ErFe3Ge3Ti2 (Ima2) was studied in PBE, where its average volume per atom equals 14.9 A^3/atom.
Within GFN1-xTB (tight binding), Si5C3 (R3m) (at 2 GPa) (remark: doubtful: it relaxed to a cell whose proportions differ from the given one's by over 8%) is found to have an average volume per atom of 13.1 A^3/atom.
VTa2N3 (P-6m2) was studied in SevenNet-0 (machine-learned potential), where its average volume per atom equals 10.5 A^3/atom.
Within optB88-vdW, GeO8Ti3 (C222) is found to have an average volume per atom of 11.5 A^3/atom.
Within PBE, Fe2O3 (R-3c) (-2% uniaxial strain along [0001]) is found to have an average volume per atom of 8.8 A^3/atom. Experimentally, unstrained Fe2O3 (R-3c) has a volume of 10.04 Å³/atom (diffraction).
Within LDA, GeHfO4 (Cmmm) is found to have an average volume per atom of 10.8 A^3/atom. When GeHfO4 (I41/a) is measured, the volume is 10.34 Å³/atom (diffraction).
Cl3Fe2N3Sc2 (P-6m2) was studied in PBE (remark: not the ground state), where its average volume per atom equals 15.9 A^3/atom.
Within GFN1-xTB (tight binding), Nb2S7SeW2 (P3m1) is found to have an average volume per atom of 16.8 A^3/atom.